Simulation summary

| Crystal | Symmetry | System | lab value | Method | Remark | Computed smallest direct gap [eV] |
|---|---|---|---|---|---|---|
| MgSiAs2O8 | Amm2 | +1% uniaxial strain along [010] | - | r²SCAN | - | 2.925 |
| monoclinic HfO2 | P21/c | - | smallest direct gap = 5.61 eV (monoclinic, powder, 300 K, diffuse reflectance) | GW (G₀W₀@PBEsol) | - | 5.832 |
| K2PbSnO3 | C2 | - | - | HSE06@PBE | doubtful: the step to a band edge, which was taken from another method's bands, may not hold here | 1.906 |
| La2Zr2O7 | Fd-3m | +1.5% uniaxial strain along [001] | - | mBJ | - | 4.674 |
| Zn2SeTe | P3m1 | - | ZnSe0.5Te0.5 (alloy, F-43m): band gap = 2.3 eV | GW (G₀W₀@PBEsol) | - | 1.152 |
| SnK2GeCl6 | P4/mmm | - | - | HSE06+D3(BJ) | - | 0.462 |
| Cs2Se | P6_3/mmc | external pressure of 0.5 GPa | - | GW (G₀W₀@PBEsol) | - | 3.300 |
| Zn7S4Se3 | R3m | R3m ordering, 29% unlike pairs | - | r2SCAN+D4 | - | 2.059 |
| MoW2O9 | Cmmm | (010) biaxial strain, ε = -1% | - | HSE06@PBE | - | 2.573 |
| β-Si3N4 | P63/m | started as P63 | Si3N4 (cubic spinel, Fd-3m): band gap = 4.8 eV (powder, soft X-ray absorption and emission spectroscopy) | r²SCAN | - | 5.197 |
| InZnScO4 | R3m | (11-20)-plane biaxial strain: +2.25%, cell clamped out of plane | - | GGA-PBEsol | - | 1.602 |
| Cu2BrI | Pmc2_1 | in the unit cell of Cu2ClI | - | HSEsol | - | 2.328 |